Computed values

ordered Ge0.75Si0.25 (space group P6_3mc), -2.4% biaxial strain in the (0001) plane, other dimensions held
functional: HSEsol
calculated Eg (direct): 1.185 eV

LuRbTe2 (space group I4/mcm)
functional: mBJ
calculated Eg (direct): 2.389 eV

HfSiO4 (space group Cmmm)
functional: GW (G₀W₀@PBE)
calculated Eg (direct): 3.869 eV

Y6ScAlN8 (space group C2/m)
functional: mBJ
calculated Eg (direct): 1.410 eV

Ga2AlN3 (space group P3m1), P3m1 order with 17% unlike pairs
functional: HSEsol
calculated Eg (direct): 3.653 eV
experiment: Ga2AlN3 (alloy, P63mc): band gap 4.09 eV (film, photoluminescence peak)

YSc2In2N5 (space group Imm2)
functional: PBE
calculated Eg (direct): 1.300 eV

ordered Sc0.75In0.25N (space group Cmmm)
functional: GW (G₀W₀@PBE)
calculated Eg (direct): 1.715 eV

LuYGa2O6 (space group Imm2)
functional: B3LYP+D3(BJ)-ATM
calculated Eg (direct): 5.958 eV

Zn4SiS6 (space group Cc)
functional: HSE06@PBE
calculated Eg (direct): 2.739 eV

GaAl5As6 (space group Pmm2), +2% uniaxial strain along [010], other dimensions held
functional: PBE0@PBE
calculated Eg (direct): 2.633 eV

gamma-gallium(II) selenide
functional: r2SCAN+D3(BJ)
calculated Eg (direct): 1.234 eV
experiment: band gap 2.0 eV

zinc germanium nitride (space group P2_1/c)
functional: HSE06@PBE
calculated Eg (direct): 2.934 eV
experiment: ZnGeN2 (Pna21): band gap 3.2 eV

Ca3PF3 (space group Pm-3m)
functional: r2SCAN
calculated Eg (direct): 2.717 eV

MgCd2ZnS4 (space group P3m1), -0.8% uniaxial strain along [11-20]
functional: HSE06@PBE
calculated Eg (direct): 2.396 eV

Sb2S3 (space group Pnma)
functional: LDA
calculated Eg (direct): 1.081 eV
experiment: smallest direct gap 1.72 eV (single crystal, optical absorption)

ordered Ga0.125Al0.875N (space group Pmm2), +1.5% uniaxial strain along [001]
functional: HSE06@PBE
calculated Eg (direct): 4.564 eV